First-principles data

## lanarkite-type dilead molybdate
DFT (PBEsol) results
calculated maximum gap around the Fermi energy: 2.681 eV
calculated energy separation between the highest filled and lowest empty states: 2.681 eV
experiment: band gap = 4.25 eV (single crystal, optical absorption edge)

## Zr₂Sn₃S₅Se₅ (Cm, #8), 2D sheet, thickness of 2 layers
r2SCAN+D3(BJ) results
mean nearest-neighbor separation: 2.602 Å
thickness d from the bottommost to the topmost atom: 9.379 Å
avg. interlayer spacing: 6.124 Å

## HfRuSb(1 1 0) surface (F4̄3m, #216), t_film = 4.4 Å
DFT (PBEsol) results
vacuum work function: 4.1 eV

## HfZrN₂ (P6̄m2, #187), substitutional Ta on the Hf site (Ta_Hf), 8.33% Ta-doped
DFT (r2SCAN) results
a-axis length: 3.156 Å
c-axis lattice parameter: 5.463 Å
mean dopant-site bond length (CN = 6): 2.233 Å
per-atom volume change ΔV/V0: -0.444 %

## Cd₂ZnWO₆(0 1 0) surface (P2₁/c, #14), t_film = 11.0 Å
HSE12 results
calculated bandgap: 4.3 eV

## Ir₄CuGa₃(1 0 0) surface (I4/mmm, #139), t_film = 4.2 Å
HISS results
vacuum work function: 5.0 eV

## Sn₄GeSe₁₀ (C2/m, #12), 2D sheet, 1 layer thick
rVV10 results
E_vac − E_VBM: 6.0 eV

## CoNiB₂ (Pmc2₁, #26)
optPBE-vdW results
average volume per atom: 8 Å3/atom

## Cs₃H₂F (P3̄m1, #164), neutral Cs vacancy (V_Cs) (next to 6 H), 24-atom supercell
DFT (r2SCAN) results
net spin magnetic moment per cell: 1 μ_B
largest on-site spin moment: 0.153 μ_B

## β-Al2TiO5 (Cmcm), Zr substituting for Ti, 1 in 6
hybrid DFT (HSE06) results
calculated maximum gap around the Fermi energy: 4.802 eV
calculated energy separation between the highest filled and lowest empty states: 4.802 eV

## CuSnSb2 (I-42d), (110) surface, 6.5 Å film
DFT (r2SCAN) results
surface energy per unit area: 0.6 J/m²

## In₈P₃Sb₅ (P4mm, #99), substitutional Si on the P site (Si_P) (site 1 of 3), 1/6 substitution
r2SCAN+SOC results
density of states within about 0.4 eV of the Fermi energy: 0.376 states/eV per atom

## TiRhPtZn(1 0 0) surface (I4̄m2, #119), t_film = 10.0 Å
DFT (r2SCAN) results
surface energy per unit area: 2.4 J/m²

## WMoRu4Ir2 (Amm2), neutral Ru vacancy (site 2 of 3), 32-atom cell
DFT (r2SCAN) results
mean radial shift ⟨Δr⟩ of the defect's first neighbours (negative if inward): -0.014 Å
displacement d_max of the most displaced host atom: 0.049 Å

## CaMg₅P₄ (P3̄m1, #164), neutral Mg vacancy (V_Mg) (site 1 of 3), 40-atom simulation cell, with respect to the elemental phases
vdW-DF3-opt1 results
defect formation enthalpy ΔHf: 3.4 eV

## Ni₇Al (I4/mmm, #139)
PET-OMat-S (machine-learned potential) results
enthalpy of formation: -0.2 eV atom⁻¹

## RbNa₂TaSe₄(1 0 0) surface (I4̄2m, #121), t_film = 3.8 Å
DFT (r2SCAN) results
conduction band minimum below the vacuum level: 3.2 eV

## barium stannate (Imma, #74), substitutional Sr on the Ba site (Sr_Ba), 1/6 substitution
RS-DDH+SOC results
calculated maximum gap around the Fermi energy: 3.404 eV
calculated energy separation between the highest filled and lowest empty states: 3.404 eV
experiment: undoped BaSnO3 (perovskite, Pm-3m): band gap = 3.0 eV (approximate)

## Hf3ZrCo2 (Pmc21), (110) surface, 11.4 Å film
DFT (PBEsol) results
mean nearest-neighbor separation: 2.495 Å
slab thickness d between the centres of the outermost atoms: 10.19 Å
minimum interatomic distance: 2.423 Å

## Cs₂TcBr₄I₂ (I4/mmm, #139)
PET-OMAD-S (machine-learned potential) results
average volume per atom: 34 Å3/atom

## ZrSnSSe₃ (Pm, #6), 2D sheet, 1 layer thick
DFT (r2SCAN) results
remark: doubtful
conduction band minimum below the vacuum level: 5.2 eV

## FeSi2 (P4/mmm), Al substituting for Si, 1 in 36
DFT (LDA) results
remark: doubtful: it includes the strain energy of another functional's geometry
energy of substitution: -0.1 eV

## GeTe (Fmmm)
revTPSS results
density of states within about 0.4 eV of the Fermi energy: 0.277 states/eV per atom

## Zr3FeCu (C2/m), (100) surface, 3.9 Å film
r2SCAN+rVV10 results
vacuum work function: 3.0 eV

## Ni₃AgSn₃(0 1 0) surface (Cm, #8), t_film = 4.1 Å
HISS results
calculated bandgap: 0.0 eV

## ZrNbSe₄ (P2/m, #10)
HSE06+D3(BJ) results
calculated bandgap: 0.0 eV

## CaPt₃B (Pm, #6)
DFT (r2SCAN) results
density of states within about 0.4 eV of the Fermi energy: 0.326 states/eV per atom

## Ca₄H₇F (P4̄3m, #215)
r2SCAN+rVV10 results
remark: doubtful: it includes the strain energy of another functional's geometry
energy relative to the composition-weighted average of CaF₂ and CaH₂ in their Fm3̄m forms: 0.164 meV/atom

## Ba₃NiO₄ (R3̄c, #167)
DFT (PBEsol) results
largest on-site spin moment: 1.231 μ_B

## Cu₂SiS₃ (Fdd2, #43)
HSE12s results
calculated Eg (direct): 2.413 eV
experiment: Cu2SiS3 (Cc): band gap = 2.56 eV (powder)

## La₂PtGa (P2₁/m, #11), neutral Ga vacancy (V_Ga), 32-atom supercell
DFT (r2SCAN) results
density of states within about 0.4 eV of the Fermi energy: 0.853 states/eV per atom

## RhSn₄(1 1 0) surface (I4₁/acd, #142), t_film = 8.9 Å
DFT (PBEsol) results
density of states within about 0.2 eV of the Fermi energy: 0.405 states/eV per atom